When C14H26CuO20S2 (P-1) is calculated with r²SCAN+rVV10, the magnetic moment at the Cu site is 0.75 Bohr magnetons. When Sc7V9O24 (P1) is calculated with r²SCAN+U shifted to the HSE06 gap, the refractive index extrapolated to infinite wavelength is 2.11, the high-frequency dielectric constant ε∞ is 4.46, the real refractive index (589 nm) is 2.20, the birefringence Δn at long wavelengths is 0.052, the birefringence value (Δn) at λ = 589 nm is 0.085 and the photon energy at which the direct absorption coefficient reaches 1 μm⁻¹ is 2.58 eV. When LaRhGe3 (I4mm) is calculated with DFT (r2SCAN) (remark: metallic, and in good metals electrons carry most of the heat), the electronic thermal conductivity κe at 300 K estimated using the Wiedemann-Franz law is 29 W m-1 K-1, the Pugh's ductility index (B/G) is 2.06, the speed of sound (longitudinal) is 4.75 km s⁻¹, the transverse acoustic velocity is 2.58 km s⁻¹, the mean sound velocity vm is 2.88 km s⁻¹, the ΘD is 316 K and the minimum lattice thermal conductivity κ_min is 0.75 W m-1 K-1. In experiments on LaRhGe3 (I4mm), the Debye temperature is 341 K (body-centred tetragonal, non-centrosymmetric, single crystal, calorimetric, specific heat). When half-Heusler magnesium silver antimonide is calculated with r²SCAN+rVV10, the L* is 72, the redness (a*) is 1, the CIELAB b* is -8 and the C*ab is 8. When Ca2GaBiP (P21/m) is calculated with r²SCAN+rVV10, the real dielectric function ε1(633 nm) is 8.1 and the dielectric loss factor ε″ at 633 nm wavelength is 11. We ran DFT (r2SCAN) on HgAt2O6 (P21) and found that its shortest At–O distance is 1.95 Å and its shortest Hg–O distance is 2.19 Å. When ScZrAg4 (P4/mmm) is calculated with DFT (r2SCAN), the K0 is 110 GPa. We ran DFT (r2SCAN) on CsK2AlF6 (P21/c) and found that its ΔE(VB1–VB2) is 0.00 eV. We ran hybrid DFT (HSE06) on SnSi2Te6 (C2/c) and found that its theoretical minimum vertical gap between the valence and conduction bands is 0.89 eV, its theoretical electronic band gap Eg with SOC included is 0.59 eV and its theoretical minimum vertical band gap in the presence of SOC is 0.86 eV. When Zr4CoGe3 (Pm) is calculated with DFT (r2SCAN) (remark: metallic, and in good metals electrons carry most of the heat), the Pugh's ductility index (B/G) is 1.82, the speed of sound (longitudinal) is 5.65 km s⁻¹, the transverse acoustic velocity is 3.18 km s⁻¹, the mean sound velocity vm is 3.54 km s⁻¹, the ΘD is 399 K and the minimum lattice thermal conductivity κ_min is 0.96 W m-1 K-1. We ran DFT (r2SCAN) on V5W2Mo5 (C2/m) and found that its ⟨V_Bader⟩(V) is 11.1 Å³, its ⟨V_Bader⟩(W) is 18.5 Å³ and its ⟨V_Bader⟩(Mo) is 16.6 Å³. We ran r²SCAN+U shifted to the HSE06 gap on Mn6OF11 (C2) and found that its theoretical absorption edge offset above Eg is 0.11 eV, its photon energy at which the direct absorption coefficient reaches 10 μm⁻¹ is 2.13 eV and its photovoltaic efficiency limit of a 0.5 μm film from direct optical transitions is 28.8 %. When La6Al2CO (Fm-3m) is calculated with DFT (r2SCAN), the shortest La–C distance is 2.55 Å, the shortest La–O distance is 2.58 Å and the shortest La–Al distance is 3.63 Å. When Zr4VFe5 (P4/mmm) is calculated with DFT (r2SCAN), the plasma energy is 3.67 eV, the root mean square (RMS) electron velocity on the Fermi surface is 3.74 ×10⁵ m/s, the ρ·λ is 15.4 ×10⁻¹⁶ Ω m², the smallest principal plasma frequency is 2.08 eV, the largest principal plasma frequency is 4.24 eV and the ρλ product along the best axis is 11.6 ×10⁻¹⁶ Ω m². We ran DFT (r2SCAN) on Ti6GaN (R-3) and found that its (ρλ)_max (worst transport axis) is 28.1 ×10⁻¹⁶ Ω m². When Sr3Ni2As3 (Cmcm) is calculated with DFT (r2SCAN), the reflectance at a wavelength of 450 nm is 29 %, the reflectance at a wavelength of 550 nm is 44 %, the reflectance at a wavelength of 633 nm is 46 % and the reflectance at a wavelength of 650 nm is 47 %.